First-principles data

r²SCAN predicts that Mg$_2$Mn$_2$OF$_6$ (Fd$\bar{3}$m) has a max. atomic spin moment m$_s$ of 4.620 Bohr magnetons.

LDA gives TiBr2 (Fm-3m) a max. atomic spin moment m$_s$ of 2.154 Bohr magnetons.

GGA-PBE predicts that the lanthanum scandium ruthenium oxide LaSc$_2$RuO$_6$ (R3) has a max. atomic spin moment m$_s$ of 0.779 Bohr magnetons.

SCAN predicts that Cr$_2$OSBr$_2$ (Pmm2) has a max. atomic spin moment m$_s$ of 3.010 Bohr magnetons.

LAK predicts that the cesium vanadium lead iodide Cs$_2$VPbI$_6$ (Fm$\bar{3}$m) has a max. atomic spin moment m$_s$ of 2.636 Bohr magnetons.

GGA-PBEsol predicts that the lanthanum ruthenium aluminum oxide La$_2$RuAlO$_6$ (Fm$\bar{3}$m) has a max. atomic spin moment m$_s$ of 0.464 Bohr magnetons, a density of electronic states g(E) within roughly 0.2 eV on either side of the Fermi level of 0.386 states/eV per atom and a spin polarization P close to the Fermi level of -32.63 %.

r²SCAN predicts that the iron cobalt vanadium oxide FeCoV$_2$O$_6$ (P$\bar{1}$) has a max. atomic spin moment m$_s$ of 3.750 Bohr magnetons.

GGA-PBEsol gives perovskite RbMnF3 (Pm-3m) (-1.5% biaxial strain in the (001) plane) a max. atomic spin moment m$_s$ of 4.368 Bohr magnetons, an E$_{strained}$ − E$_{unstrained}$ of 3.272 meV atom⁻¹ and a mean in-plane stress σ$_∥$ (positive = tensile) of -2.135 GPa.

HSE predicts that Nb2TiVS8 (Cm) (+2% biaxial strain in the (001) plane) has a max. atomic spin moment m$_s$ of 1.582 Bohr magnetons.

r²SCAN predicts that SbCo$_2$GaO$_6$ (R3) has a max. atomic spin moment m$_s$ of 2.690 Bohr magnetons.

LDA predicts that the copper indium chromium sulfide CuInCr$_4$S$_8$ (F$\bar{4}$3m) has a max. atomic spin moment m$_s$ of 2.679 Bohr magnetons. When CuInCr4S8 (F-43m) is measured, the ordered moment is 2.54 μB (A-site ordered spinel (breathing pyrochlore), for Cr, 2 K, powder neutron diffraction).

GGA-PBE gives the V-Pt-Pd compound VPt$_2$Pd (P2$_1$/m) a max. atomic spin moment m$_s$ of 0.630 Bohr magnetons.

r²SCAN gives Cu2CoZr2F14 (C2/m) a max. atomic spin moment m$_s$ of 2.820 Bohr magnetons.

PBE+U predicts that the vanadium bismuth oxide V$_2$BiO$_6$ (P4$_2$/mnm) has a max. atomic spin moment m$_s$ of 0.930 Bohr magnetons.

r²SCAN gives the potassium sodium nickel oxide K$_2$Na$_6$Ni$_5$O$_{10}$ (Cm) a max. atomic spin moment m$_s$ of 0.550 Bohr magnetons.

LDA+U gives Na3FeO4 (Pmn21) (+1.6% biaxial strain in the (001) plane, other dimensions held) a max. atomic spin moment m$_s$ of 2.470 Bohr magnetons.

mBJ predicts that TiFeO3 (R3c) (+1% biaxial strain in the (0001) plane) has a max. atomic spin moment m$_s$ of 3.666 Bohr magnetons. Experiment gives unstrained TiFeO3 (ilmenite, R-3) an ordered moment of 4 μB (for Fe).

r²SCAN predicts that FePO$_4$-II has a max. atomic spin moment m$_s$ of 4.183 Bohr magnetons. When FePO4 (Pnma) is measured, the ordered moment is 4.15 μB (for Fe, at 2 K, by neutron diffraction, on a powder).

r²SCAN predicts that the yttrium chromium aluminum oxide Y$_2$Cr$_2$Al$_2$O$_9$ (Pbam) has a max. atomic spin moment m$_s$ of 2.820 Bohr magnetons.

r²SCAN predicts that KMnBO$_3$ (P6$_3$/mmc) has a max. atomic spin moment m$_s$ of 4.560 Bohr magnetons.

PBE+U predicts that CoF2 (P42/mnm) has a max. atomic spin moment m$_s$ of 2.785 Bohr magnetons. In experiments on it, the ordered moment is 2.57 μB (rutile, powder, for Co, neutron diffraction).

PBE+U gives the strontium cobalt tantalum oxide Sr$_3$CoTa$_2$O$_9$ (C2) a max. atomic spin moment m$_s$ of 2.730 Bohr magnetons.

r²SCAN predicts that Cr$_4$CdSb$_3$O$_{12}$ (Im$\bar{3}$) has a max. atomic spin moment m$_s$ of 2.780 Bohr magnetons.

GGA-PBEsol gives Y2V2O3S3 (P-4m2) (remark: doubtful) a max. atomic spin moment m$_s$ of 1.192 Bohr magnetons.